Within HSE, Ag$_{2}$SnSeS$_{2}$ (Cmc2$_{1}$) is found to have a theoretical minimum direct energy gap of 1.04 eV and a theoretical electronic band gap E$_{g}$ with SOC included of 1.03 eV.

vivianite-type Ni$_{3}$(PO$_{4}$)$_{2}$·8H$_{2}$O was studied in r2SCAN+U+rVV10, where its density ρ equals 2.99 g/cm^3 and its energy above the convex hull of competing phases equals -11 meV per atom. When it is measured, the density is 2.85 g/cm³.

TbNi₁₂B₆ (#166) was studied in r²SCAN, where its cell volume per atom equals 10 Å³ per atom. Experimentally, TbNi12B6 (Cmc21) has a volume of 10.18 Å³/atom (diffraction).

Within r²SCAN, delafossite YCuO$_{2}$ (R$\bar{3}$m) is found to have a bulk elastic modulus of 126 GPa.

K2NiF4-type Ba$_{2}$SnO$_{4}$ was studied in the RPA on the volume (on r2SCAN's orbitals), where its V$_{0}$ (RPA) equals 16.31 Å³ per atom. As measured, Ba2SnO4 (I4/mmm) has a volume of 16.17 Å³/atom (diffraction).

Within HSE, Na$_{2}$ZrTeO$_{6}$ (R$\bar{3}$) is found to have a Young's modulus E from the HSE06 hybrid functional of 201 GPa, a shear modulus of 79 GPa, a bulk modulus of 144 GPa, a G$_{min}$ of 58.5 GPa and an amorphous-limit thermal conductivity of 1.598 W/mK.

Within r²SCAN, SrZn(CO$_{3}$)$_{2}$ (R$\bar{3}$) is found to have a theoretical energy band gap of 4.7 eV.

Within r2SCAN+DMFT at 600 K with a fixed double counting, Fe$_{2}$Pt$_{3}$ (Fdd2) is found to have a proportion of states on the magnetic ions at the poorer edge of the DMFT band gap, defined as 0 if the gap is absent or set by a broad band of 0.00 % and a mean long-time local moment on iron in dynamical mean-field theory of 2.72 μB.

Bi$_{2}$MoO$_{6}$ (Cmce) was studied in r²SCAN, where its cell volume per atom equals 13 Å³ per atom. As measured, Bi2MoO6 (Pca21) has a volume of 13.64 Å³/atom (diffraction).

a (010)-oriented BaSiN$_{2}$ surface (Cmce) was studied in r²SCAN, where its valence band maximum below the vacuum level equals 1.7 eV.

ZrNiH (Cmcm) was studied in r²SCAN, where its density ρ equals 7.30 g/cm^3, its energy above the convex hull of competing phases equals 82 meV per atom, its cohesive energy per atom equals 4.68 eV per atom and its total density of states (TDOS) at E$_{F}$ equals 0.47 per eV per atom.

Within r2SCAN+rVV10, SiSeS (P2$_{1}$/c) is found to have a density ρ of 3.08 g/cm^3, an energy above the convex hull of competing phases of 5 meV per atom and a cohesive energy per atom of 4.15 eV per atom. Measurements on SiSeS (phase not stated) find a density of 2.67 g/cm³ (orthorhombic, shock-synthesised, X-ray density).

Within r²SCAN, a (010)-oriented Ba$_{3}$Ga$_{4}$O$_{9}$ surface (P$\bar{1}$) is found to have a surface formation energy of 0.9 J/m².

Within diffusion Monte Carlo on cohesion (with LDA's fixed nodes, against r2SCAN), SrMg2P2 (P-3m1) is found to have a cohesive energy correction ΔE$_{coh}$ from diffusion quantum Monte Carlo of -0.13 eV per atom.

Within r2SCAN+U, NaMoO$_{2}$ (R$\bar{3}$m) is found to have a maximum magnetic moment on an individual atom of 1.76 μB, a net magnetization of 0.00 T and a FM stabilisation energy against the most favourable competing order of -121 meV per magnetic atom.

Hf$_{5}$Ga$_{3}$ (I4/mcm) was studied in GGA-PBEsol, where its shear modulus equals 69 GPa and its Young's modulus E equals 175 GPa.

Within r2SCAN+rVV10, InMo$_{3}$Te$_{3}$ (P6$_{3}$/m) is found to have a heat of formation of -0.3 eV per atom.

τ-boride Co$_{20}$Al$_{3}$B$_{6}$ was studied in r²SCAN, where its maximum magnetic moment on an individual atom equals 1.51 μB, its net magnetization equals 0.96 T, its magnitude of the spin polarisation P at the Fermi energy equals 41 % and its FM stabilisation energy against the most favourable competing order equals 55.8 meV per magnetic atom. When it is measured, the ordered moment is 0.6 μB (for Co, thermomagnetic measurement) and the saturation moment per atom is 0.462 μB (tau (Cr23C6 type), per Co atom, extrapolated to 0 K and infinite field).

Co (Im-3m) was studied in r²SCAN, where its density ρ equals 8.92 g/cm^3, its energy above the convex hull of competing phases equals -6 meV per atom, its cohesive energy per atom equals 4.73 eV per atom and its total density of states (TDOS) at E$_{F}$ equals 0.93 per eV per atom. Measurements on Co (P63/mmc) find a cohesive energy of 4.43 eV per atom (sublimation energy). Measurements on Co (hcp, P63/mmc) find a density of 8.8 g/cm³ (298 K).

Within r²SCAN, a (001)-oriented Na$_{2}$MgBr$_{4}$ surface (Cmmm) is found to have a surface formation energy of 0.2 J/m².

Within r2SCAN+rVV10, Cd$_{2}$Ga$_{2}$Se$_{5}$ (P2$_{1}$) is found to have a cell volume per atom of 26 Å³ per atom.

Within r²SCAN, Hg2BeTe3 (Imm2) is found to have a density ρ of 7.18 g/cm^3, an energy above the convex hull of competing phases of 31 meV per atom and a cohesive energy per atom of 2.18 eV per atom.

Within r2SCAN, intrinsic part, bands filled at 300 K, CaPt$_{4}$Ge$_{2}$ (P4$_{2}$/mnm) is found to have a r2SCAN SHC of 448 ħ/e S/cm and a σ$_{SH}$ (r2SCAN, spin ∥ spin current) of 190 ħ/e S/cm.

Within r²SCAN, AuInSe$_{2}$ (I$\bar{4}$2m) is found to have a heat of formation of -0.5 eV per atom.